First-principles data

PBE+U run on spinel zinc thiochromite (Fd3̄m, #227) finished: cell parameter a = 10.108 Å [measured: a = 9.94 Å (H1_1 (spinel type), diffraction)]
hybrid DFT (HSE06) run on CrB-type niobium monoboride finished: cell parameter a = 3.279 Å, unit-cell parameter b = 8.701 Å, lattice parameter c = 3.158 Å [measured: a = 3.297, b = 8.722, c = 3.165 Å (on the paper's own axes)]
HSE06+D3 run on MnV2O4 (Fd-3m) (remark: D3 may have made this false) finished: cell parameter a = 8.433 Å [measured: a = 8.522 Å (cubic spinel, 298 K)]
rVV10 run on anatase (titanium(IV) oxide) finished: cell parameter a = 3.817 Å, lattice parameter c = 9.681 Å [measured: a = 3.785, c = 9.514 Å (anatase)]